First-principles data

We ran DFT-PBEsol on Na3Cr3GeO8 in P2/m, #10 and found that its largest single-site spin moment (m_max) is 2.329 Bohr magnetons. We ran DFT-r2SCAN on the point defect V_N^{0} (site 1 of 4) in SiGe3N4O2 in P1, #1 (30-atom supercell) and found that its largest single-site spin moment (m_max) is 0.274 Bohr magnetons. When a (11-20) thin film of Ce2NAs (about 8 Å thick, orientation given in the ordered crystal's axes, with yttrium in place of the outermost cerium) is calculated with DFT-r2SCAN, the largest single-site spin moment (m_max) is 0.703 Bohr magnetons. We ran DFT-HSE06 on the (110) TiCrN2 surface in P4/mmm, #123 (6.2 Å thick) and found that its largest single-site spin moment (m_max) is 3.147 Bohr magnetons. When a 2D sheet of GeCrTe3 is calculated with DFT-r2SCAN, the largest single-site spin moment (m_max) is 3.048 Bohr magnetons. When the point defect O_i^{0} in CsLuAsBr in P-6m2, #187 (32-atom supercell) is calculated with DFT-PBEsol (remark: doubtful), the largest single-site spin moment (m_max) is 0.675 Bohr magnetons. When ErVO4 in I41/amd, #141 is calculated with DFT-r2SCAN, the largest single-site spin moment (m_max) is 2.946 Bohr magnetons. When FeI2 in P-3m1, #164 is calculated with DFT-HSE06, the largest single-site spin moment (m_max) is 3.571 Bohr magnetons. Experiment gives FeI2 (P-3m1) an ordered moment of 3.7 μB (for Fe). When Ga3FeO6 in R3 is calculated with DFT-PBE, the largest single-site spin moment (m_max) is 3.962 Bohr magnetons. We ran DFT-PBEsol on a (100) thin film of InGaO3 (about 13 Å thick, orientation given in the ordered crystal's axes, with gadolinium in place of the outermost indium) and found that its largest single-site spin moment (m_max) is 6.737 Bohr magnetons. When Fe substituting for Al (site 2 of 4) in Al4Se3S in P3m1 (1 in 16) is calculated with PBE+D3(BJ), the largest single-site spin moment (m_max) is 2.675 Bohr magnetons. We ran DFT-PBE on the point defect Y_Sr in BaSr2P2O8 in R-3m, #166 (1 of 4 replaced) (remark: doubtful) and found that its largest single-site spin moment (m_max) is 0.540 Bohr magnetons. We ran DFT (LDA) on the (11-20) CuCrSe2 surface in R3m, #160 (7.3 Å thick) and found that its largest single-site spin moment (m_max) is 2.966 Bohr magnetons. When a sheet of CuC2N2S2 in P-1 (1 layer) is calculated with DFT-HSE06 (remark: not the ground state), the largest single-site spin moment (m_max) is 0.623 Bohr magnetons. We ran DFT-PBE on the (0001) ilmenite-type MnNiO3 surface (18.2 Å thick) (remark: not the ground state; doubtful) and found that its largest single-site spin moment (m_max) is 2.555 Bohr magnetons. When NiO in R-3m, #166 is calculated with PBE+U, the largest single-site spin moment (m_max) is 1.601 Bohr magnetons. Experimentally, it has an ordered moment of 2 μB (rhombohedral, for Ni, neutron diffraction). When the (001) HfVO4 surface in P21, #4 (9.9 Å thick) is calculated with vdW-DF-cx, the largest single-site spin moment (m_max) is 1.075 Bohr magnetons. When a sheet of H4FeMnO4 in P2/m (2 layers) is calculated with rVV10 (remark: not the ground state), the largest single-site spin moment (m_max) is 4.169 Bohr magnetons. We ran DFT-PBEsol on Ti2TaNbO8 in C222 and found that its largest single-site spin moment (m_max) is 0.517 Bohr magnetons. When HFeSe2 in Pnnm (under +0.8% of biaxial strain in the (001) plane (on the ordered crystal's own axes)) is calculated with DFT-r2SCAN, the largest single-site spin moment (m_max) is 0.810 Bohr magnetons. When ScFeCl6 in R3 is calculated with LAK, the largest single-site spin moment (m_max) is 4.052 Bohr magnetons. We ran DFT-r2SCAN on As substituting for Se (site 1 of 6) in HfZrSnSe6 in P3m1 (1 in 24) and found that its largest single-site spin moment (m_max) is 0.211 Bohr magnetons. We ran DFT-r2SCAN on CrTaO4 in I-4m2, #119 and found that its largest single-site spin moment (m_max) is 2.875 Bohr magnetons. We ran DFT-HSE06 on LaEuP2O8 in I-4m2, #119 and found that its largest single-site spin moment (m_max) is 5.936 Bohr magnetons.